Computed values

Within PET-OMAD-S (machine-learned potential), CsKAuP (space group P2_1/m) (at a pressure of 2 GPa) is found to have a volume of 27.9 Å³/atom.
VB3 (space group R-3m) was studied in vdW-DF, where its volume equals 8.8 Å³/atom.
Within vdW-DF-cx, strontium tin oxide (space group Imma) is found to have a volume of 13.7 Å³/atom. As measured, SrSnO3 (Pnma) has a volume of 13.07 Å³/atom (diffraction).
InTlS2 (space group I4/mcm) was studied in r²SCAN, where its volume equals 26.4 Å³/atom. As measured, InTlS2 (P63/mmc) has a volume of 23.43 Å³/atom (diffraction).
ordered Al0.5In0.5N (space group Pmc2_1) was studied in PET-OMAD-S (machine-learned potential), where its volume equals 12.8 Å³/atom.
Within PET-OMat-S (machine-learned potential), CsCuS (space group Cmcm) (+1.2% [010] uniaxial strain) is found to have a volume of 34.6 Å³/atom.
Fr2NaScBr2Cl4 (space group I4/mmm) was studied in AM05, where its volume equals 32.0 Å³/atom.
FrCsAg2Te2 (space group P-3m1) was studied in r2SCANh, where its volume equals 38.3 Å³/atom.
TiRhCu (space group C2/c) was studied in r²SCAN, where its volume equals 13.8 Å³/atom.
Ag2CuAuSb2 (space group P-4m2) was studied in vdW-DF2, where its volume equals 23.4 Å³/atom.
ordered Y2Hf0.5Zr0.5N3 (space group C2/m) was studied in HSE06, where its volume equals 13.4 Å³/atom.
ordered Rb0.5Li0.5O (space group P6_3/mmc) was studied in r2SCAN-L, where its volume equals 14.0 Å³/atom.
Within r2SCAN+rVV10, Si3C (space group P6_3mc) is found to have a volume of 14.7 Å³/atom.
ordered RaBe2As0.5P1.5 (space group Amm2) was studied in HSE06, where its volume equals 19.1 Å³/atom.
Within PET-OMAD-S (machine-learned potential), Ba2CaZn (space group Cmm2) is found to have a volume of 39.5 Å³/atom.
Within LDA, anhydrite (anhydrous calcium sulfate) (space group Cmcm) (-1.6% [100] uniaxial strain) is found to have a volume of 12.1 Å³/atom. In experiments on unstrained CaSO4 (Cmcm), the volume is 12.71 Å³/atom (diffraction).
HfAu2Zn (space group P4/mmm) was studied in r²SCAN, where its volume equals 17.3 Å³/atom.
AgCu5 (space group R32) was studied in PET-OMAD-S (machine-learned potential), where its volume equals 12.3 Å³/atom.
Within r2SCAN+SOC, Ge3Pb3C2 (space group Cm) is found to have a volume of 21.8 Å³/atom.
ZnYSn2 (space group P4/mmm) was studied in HSEsol, where its volume equals 22.4 Å³/atom.
ordered Zn0.5Cd0.5Te (space group P-4m2) was studied in LDA, where its volume equals 30.3 Å³/atom.
Mg2PdIn (space group P4/mmm) was studied in LDA, where its volume equals 17.8 Å³/atom.
Ca2AgInS4 (space group Cm) was studied in PET-OMAD-S (machine-learned potential), where its volume equals 25.9 Å³/atom.
Pb2CrSbO6 (space group C2/m) was studied in PET-OMat-S (machine-learned potential), where its volume equals 13.0 Å³/atom.